Task: estimate the DFT (LDA) result for BC2N (space group Pmm2) (-2.25% biaxial strain in (100), no Poisson relaxation).
Answer: calculated minimum vertical band gap 1.917 eV

Q: What does DFT-PBEsol give for Ru4Ir (space group Cm)?
A: The a-axis lattice constant is 9.729 Å, the lattice constant b is 2.700 Å, the cell parameter along the c axis is 10.28 Å, the density is 14.71 g/cm3, the mean distance to the closest neighbouring atom is 2.626 Å and the β angle of the conventional unit cell is 94.15 degrees.

Q: What does r2SCAN+rVV10 give for CoAg (space group P-6m2) (-3.6% uniaxial strain along [1-100])?
A: The magnetic moment is 0.92 Bohr magnetons per atom.

Q: What does rev-vdW-DF2 give for VWN2 (space group Pmn2_1) (+4.5% biaxial strain in (001), no Poisson relaxation)?
A: The DOS within ~0.2 eV of E_F is 0.756 states/eV per atom.

Q: What does DFT-PBEsol give for TiWAl4 (space group Amm2) (-1% uniaxial strain parallel to [001])?
A: The DOS within ~0.2 eV of E_F is 0.590 states/eV per atom, the strain energy is 0.603 meV atom⁻¹ and the uniaxial normal stress (compression negative) is -1.382 GPa.

Q: What does PET-OMAD-S+D3(BJ) (machine-learned potential) give for Mg2ZnO3 (space group P-3m1)?
A: The cell volume per atom is 9.3 Å³ per atom.

Task: estimate the DFT-HSE06 result for Cu2ScGaO4 (space group P-3m1).
Answer: calculated minimum vertical band gap 2.960 eV

Q: What does DFT-PBEsol give for YPd2Si2 (space group I4/mmm)?
A: The cell volume per atom is 16.6 Å³ per atom.

Q: What does CHGNet 0.3.0 (machine-learned potential) give for SnGeO4 (space group Cmmm)?
A: The cell volume per atom is 11.2 Å³ per atom.

Q: What does optB88-vdW give for WC-type niobium mononitride?
A: The DOS within ~0.2 eV of E_F is 0.114 states/eV per atom.

Task: estimate the DFT (LDA) result for Ge2Si (space group I-4m2) (+1% equibiaxial strain in (001)) (remark: without LO-TO splitting).
Answer: highest Γ-point phonon frequency 397 1/cm

Task: estimate the DFT-PBEsol result for FeCoPt2 (space group I-4m2).
Answer: magnetic moment 1.36 Bohr magnetons per atom

Q: What does SevenNet-l3i5 (machine-learned potential) give for PbGe3 (space group P-4m2)?
A: The arithmetic mean of the Voigt and Reuss shear moduli is 13.73 GPa, the Hill-averaged Young's modulus is 37.74 GPa, the C11 is 66.18 GPa, the C12 is 38.90 GPa, the C13 is 41.82 GPa and the C33 is 73.37 GPa.

Task: estimate the DFT-PBE result for PbSiCSn (space group P3m1).
Answer: density 6.696 g/cm3, mean distance to the closest neighbouring atom 2.254 Å, a-axis lattice constant 3.485 Å, cell parameter along the c axis 8.631 Å and mean distance d_avg of the 4 nearest atoms from the Pb site 3.328 Å

Q: What does DFT-PBE give for Mg5Se4Te (space group I-4m2)?
A: The density is 3.317 g/cm3, the mean distance to the closest neighbouring atom is 2.624 Å, the a-axis lattice constant is 4.318 Å, the cell parameter along the c axis is 30.34 Å and the mean distance d_avg of the 4 nearest atoms from the Mg site is 2.640 Å.

Q: What does DFT-PBEsol give for Cd5S4Se (space group Imm2) (-2.4% uniaxial strain along [001])?
A: The effective mass of electrons is 0.10 m_0.

Task: estimate the r2SCAN+rVV10 result for RbMgBO3 (space group P6_3/mmc) (remark: without LO-TO splitting).
Answer: highest Γ-point phonon frequency 1133 1/cm

Task: estimate the DFT-r2SCAN result for AuInCr4S8 (space group F-43m) (remark: doubtful: it includes the strain energy of another functional's geometry).
Answer: E_form -0.93 eV per atom

Q: What does PET-OMat-S (machine-learned potential) give for alpha-aluminum trifluoride (+2% equibiaxial strain in (0001))?
A: The cell volume per atom is 12.0 Å³ per atom.
As measured, unstrained AlF3 (R-3c) has a volume of 10.92 Å³/atom (diffraction).

Task: estimate the DFT-PBEsol result for GeSiC2 (space group P3m1).
Answer: C13 55.35 GPa, C33 502.5 GPa and C44 141.9 GPa

Task: estimate the r2SCAN+rVV10 result for NbCr2C3 (space group P-62m) (P = 10 GPa).
Answer: DOS within ~0.2 eV of E_F 0.530 states/eV per atom

Task: estimate the DFT (LDA) result for Ge5Si3 (space group P3m1) (+1% equibiaxial strain in (0001)).
Answer: strain energy 2.582 meV atom⁻¹ and average in-plane normal stress (+ tensile, − compressive) 1.947 GPa

Task: estimate the DFT-PBEsol result for Th3Ge2 (space group P4/mbm) (-2.25% biaxial strain in the (001) plane).
Answer: minimum optical phonon frequency ω_min at the Γ point (imaginary modes negative) 61.01 1/cm

Task: estimate the DFT-PBEsol result for MnFePt2Ni4 (space group Pmmm).
Answer: DOS within ~0.2 eV of E_F 0.767 states/eV per atom, spin polarization near the Fermi level -18.59 % and largest local spin magnetic moment μ_spin 3.258 Bohr magnetons

Task: estimate the PET-OMat-S (machine-learned potential) result for Cu3CTe (space group Amm2) (remark: doubtful).
Answer: cell volume per atom 14.0 Å³ per atom

Task: estimate the GFN1-xTB (tight binding) result for CoNi2Si6 (space group P-3m1) (+0.5% biaxial strain in the (0001) plane).
Answer: cell volume per atom 14.5 Å³ per atom

Q: What does HSE06@PBE give for InGaS2 (space group P6_3mc)?
A: The calculated bandgap is 1.76 eV.

Q: What does r2SCAN+rVV10 give for TiHfCN (space group R3m) (+2.25% shear strain between [1-100] and [0001])?
A: The DOS within ~0.2 eV of E_F is 0.280 states/eV per atom and the avg. Fermi velocity v_F is 7.031 10⁵ m/s.

Task: estimate the DFT-PBEsol result for Sn4Ge2Se3Te3 (space group P2/m) (P = 4 GPa).
Answer: cell volume per atom 25.2 Å³ per atom

Task: estimate the MACE-MPA-0+D3(BJ) (machine-learned potential) result for clinopyroxene calcium magnesium metasilicate (+1% equibiaxial strain in (001)).
Answer: cell volume per atom 11.3 Å³ per atom
In the lab, unstrained CaMgSi2O6 (C2/c) shows a volume of 10.98 Å³/atom (diffraction).

Q: What does DFT-PBE give for Pb2ZrSnO6 (space group P4/mmm) (P = 9 GPa)?
A: The calculated minimum vertical band gap is 2.499 eV.

Q: What does DFT-PBE give for Al4C2Ge (space group R3m) (P = 4 GPa)?
A: The DOS within ~0.2 eV of E_F is 0.272 states/eV per atom.